In experiments on bulk PbSe0.5Te0.5 (alloy, Fm-3m), the band gap is 0.3 eV (300 K, optical gap). According to DFT (PBE), a (010) slab of ordered PbSe$_{0.5}$Te$_{0.5}$ in Pmc2$_1$, No. 26 (22.6 Å film) (remark: doubtful: the gap is so narrow that the bands may be crossed or inverted) has a theoretical E$_g$ (direct) of 0.334 eV. At the DFT-LDA level, a (010) slab of MnNiP in Pnma, No. 62 (3.4 Å film) shows a workfunction of 4.99 eV. In the lab, SnO (P4/nmm) shows an electron affinity of 3.8 eV (printed film about 4 nm thick, UPS). At the optB88-vdW level, a 2D slab of romarchite (tin(II) oxide) (3 layers) shows an electron affinity (EA) of 3.45 eV. At the DFT (PBEsol) level, NaLiAl2O4 in C2221 shows a mean Na–neighbor distance (4 nearest neighbors) of 2.270 Å. At the PBE+D3 level, a neutral Ga-on-As antisite in Al2GaP2As in Imm2 (30-atom cell) (remark: doubtful: the moment doesn't fit the electron count, so bands are partly filled on this k-mesh) shows a net μ$_{spin}$ per cell of 0.649 μB and a maximum atom-resolved spin moment of 0.071 μB. At the PET-OMat-S (machine-learned potential) level, a (11-20) slab of TiCrC$_2$ in R-3m, No. 166 (7.3 Å film) shows a specific surface energy of 2.51 J/m2. According to PBE0@PBE, Si$_2$GeO$_6$ in C2, No. 5 has a theoretical widest band gap in the vicinity of the Fermi level of 7.262 eV and a theoretical HOMO-LUMO energy gap ΔE$_{HL}$ of 7.262 eV. At the DFT (PBE) level, a (110) slab of inverse Heusler Cr$_2$CoAl (4.0 Å film) (remark: doubtful) shows a density of electronic states g(E) within roughly 0.2 eV on either side of the Fermi level of 1.004 states/eV per atom. At the DFT (PBEsol) level, a (11-20) slab of ordered Sc$_{0.5}$In$_{0.5}$N in R-3m, No. 166 (9.8 Å film) shows a ⟨d$_{NN}$⟩ of 2.152 Å, a vertical distance between the film's topmost and bottommost nuclei of 8.043 Å and a shortest interatomic contact of 2.061 Å. According to DFT (PBE), a (010) slab of ordered Si$_{0.5}$Ge$_{0.5}$ in Imm2, No. 44 (6.5 Å film, hydrogen-capped) has an electron affinity (EA) of 3.75 eV. According to r2SCAN meta-GGA, the (0001) surface of LuOF in R-3m (18.6 Å film) has an electron affinity (EA) of 1.65 eV. At the DFT-LDA level, a (001) slab of Cu$_2$Al$_3$ in Immm, No. 71 (20.8 Å film) shows a density of electronic states g(E) within roughly 0.2 eV on either side of the Fermi level of 0.305 states/eV per atom. According to DFT (PBEsol), a Ba$_\text{Sr}$ center (6-fold site) in Sr$_2$PH in P3m1, No. 156 (1 in 18) has a substitutional energy of -0.03 eV. According to DFT (PBEsol), AuIn$_4$ in C2/m, No. 12 has a shortest interatomic contact of 2.801 Å. According to DFT (PBE), a neutral Ti vacancy in CaTiB4C4 in P4/m (40-atom cell, from the pure elements) (remark: doubtful: it includes the strain energy of another functional's geometry) has an energy of formation of 3.26 eV. At the DFT (PBEsol) level, a neutral Ge$_\text{Si}$ center (site 2 of 4) in Ge$_2$Si in P3m1, No. 156 (36-atom cell) shows an average nearest-neighbor outward relaxation at the defect site of 0.039 Å and a greatest distance moved by any host atom of 0.042 Å. According to PET-OMat-S (machine-learned potential), a (100) slab of orthorhombic zinc silicon nitride in Pna2$_1$, No. 33 (7.9 Å film) has a specific surface energy of 1.82 J/m2. At the DFT (PBE) level, a (010) film of GaAl2N3 (about 14 Å thick ({110} on the underlying cubic axes), with Sc for the outermost Al) shows an ionization potential (IP) of 3.37 eV. At the HSE06 hybrid DFT level, the (001) surface of AlPO4 in P21 (4.5 Å film) shows an electron affinity (EA) of 2.29 eV. In the lab, WSeS (alloy, P63/mmc) shows an optical gap of 1.77 eV (1 layer, micro-photoluminescence peak). At the PBE0@PBE level, a 2D slab of tungsten sulfide selenide (WSeS) in C2/m, No. 12 (3 layers) shows a theoretical E$_g$ (direct) of 2.560 eV. According to r2SCAN meta-GGA, ordered Ga$_{0.5}$Al$_{0.5}$P$_{0.75}$As$_{0.25}$ in Cm, No. 8 has a lattice parameter a of 12.94 Å, a unit-cell parameter b of 3.902 Å, a unit-cell edge length c of 6.757 Å, a mass per unit volume of 3.572 g/cc, a ⟨d$_{NN}$⟩ of 2.375 Å and a cell angle beta (conventional cell) of 100.0 deg. At the r²SCAN+rVV10 level, IrCoSi$_4$ in R-3m, No. 166 shows a density of electronic states g(E) within roughly 0.4 eV on either side of the Fermi level of 0.309 states/eV per atom. According to MS2, GaAlN2 in P3m1 has a theoretical widest band gap in the vicinity of the Fermi level of 2.973 eV and a theoretical HOMO-LUMO energy gap ΔE$_{HL}$ of 2.973 eV. According to BLYP, a neutral V$_\text{Zn}$ center in chalcopyrite zinc germanium diphosphide (32-atom cell, from the pure elements) (remark: doubtful: it includes the strain energy of another functional's geometry) has an energy of formation of 2.31 eV.